Calculated properties

Within SCAN0, Rb4SiCN4 in #12 is found to have a computed band-gap energy of 3.17 eV. ScAl2N3 in P3m1 (at 16 GPa) was studied in HSE12, where its computed band-gap energy equals 4.56 eV. Within PBEsol+D3(BJ), BaLaCuO4 in #107 is found to have a computed band-gap energy of 0.00 eV. Ti3AuN2 in #194 was studied in HISS+SOC, where its computed band-gap energy equals 0.00 eV. Within BLYP, high-temperature hexagonal barium aluminum oxide is found to have a computed band-gap energy of 4.23 eV. In the lab, BaAl2O4 (P63) shows an optical gap of 6.5 eV (roughly, at 10 K, by ultraviolet excitation spectroscopy, on a powder). BaAuZnIn in R3m was studied in DFT-LDA, where its computed band-gap energy equals 0.00 eV. Within HSE06+D3(BJ), HfZrSnS6 in #8 (+2% equibiaxial strain in (001)) is found to have a computed band-gap energy of 1.14 eV. Ti4InSnC2 in #187 (constrained to the Ti4InAlC2 lattice) was studied in HSE, where its computed band-gap energy equals 0.00 eV. WNb5C6 in P-6m2 was studied in HSE, where its computed band-gap energy equals 0.00 eV. Cu2InGaTe4 in #82 was studied in HSE, where its computed band-gap energy equals 1.21 eV. When Cu2InGaTe4 (alloy, I-42d) is measured, the band gap is 1.27 eV (film, optical absorption). Within DD-PBE0, PbGa2Te4 in #66 is found to have a computed band-gap energy of 1.08 eV. Within HSE06+D3(BJ), As2S3 in C2/m is found to have a computed band-gap energy of 1.44 eV. Experimentally, As2S3 (monoclinic alpha (orpiment), P21/c) has a band gap of 2.7 eV (optical absorption). carbon (C) in #166 (+2.4% axial strain in the [0001] direction) was studied in vdW-DF-C09, where its computed band-gap energy equals 0.00 eV. In experiments on unstrained C (diamond), the band gap is 5.5 eV (indirect, CVD diamond, EELS). Within PBEsol+SOC, CaRh2O6 in P-31m is found to have a computed band-gap energy of 0.00 eV. BaCaZr2O6 in #44 was studied in GGA-PBEsol, where its computed band-gap energy equals 3.71 eV. Within DFT-LDA, Sn3Ge5 in #115 (+1.5% equibiaxial strain in (110)) is found to have a computed band-gap energy of 0.00 eV. Li2Lu2STe3 in #5 was studied in HSE, where its computed band-gap energy equals 2.84 eV. rock-salt TiC in Fm-3m (+0.5% uniaxial strain along [110]) was studied in HSE, where its computed band-gap energy equals 0.00 eV. Within LAK, LiTaN2 in #122 is found to have a computed band-gap energy of 2.59 eV. Within HSE, ScZrSnC in P-6m2 is found to have a computed band-gap energy of 0.00 eV. Within HSE, Ti3TaZn2 in #164 (constrained to the Ti3TaSn2 lattice) is found to have a computed band-gap energy of 0.00 eV. Within HSE, Co3PdSi4 in R3 is found to have a computed band-gap energy of 0.00 eV. Sn2Si3C4Ge in #156 was studied in OFR2, where its computed band-gap energy equals 0.00 eV. SrAg3Ga2 in #191 (constrained to the SrPt3Ga2 lattice) was studied in HSE, where its computed band-gap energy equals 0.00 eV. Cd2MgSe2Te in #156 was studied in r²SCAN, where its computed band-gap energy equals 1.22 eV. Within B1WC, stannite Ag2CdSnSe4 (+4.5% equibiaxial strain in (110)) (remark: doubtful: the run may have ended in a false, metastable or unconverged electronic or spin state) is found to have a computed band-gap energy of 0.17 eV. Within DD-RSH-CAM, Rb2SeBr4 in #139 is found to have a computed band-gap energy of 4.35 eV. Cd2Zr3O8 in #12 was studied in HISS+SOC, where its computed band-gap energy equals 5.70 eV. GaAlS3 in Cc (+0.5% uniaxial strain along [001]) was studied in HSE, where its computed band-gap energy equals 3.35 eV. YSc2GaN4 in #65 (-2.4% biaxial strain parallel to (001), zero out-of-plane strain) was studied in HSE, where its computed band-gap energy equals 1.39 eV. Within optB88-vdW+SOC, FeNi3S4 in #215 is found to have a computed band-gap energy of 0.00 eV. Pb2MgN6C6O6 in #148 (constrained to the Ba2MgN6C6O6 lattice) was studied in HSE, where its computed band-gap energy equals 4.88 eV.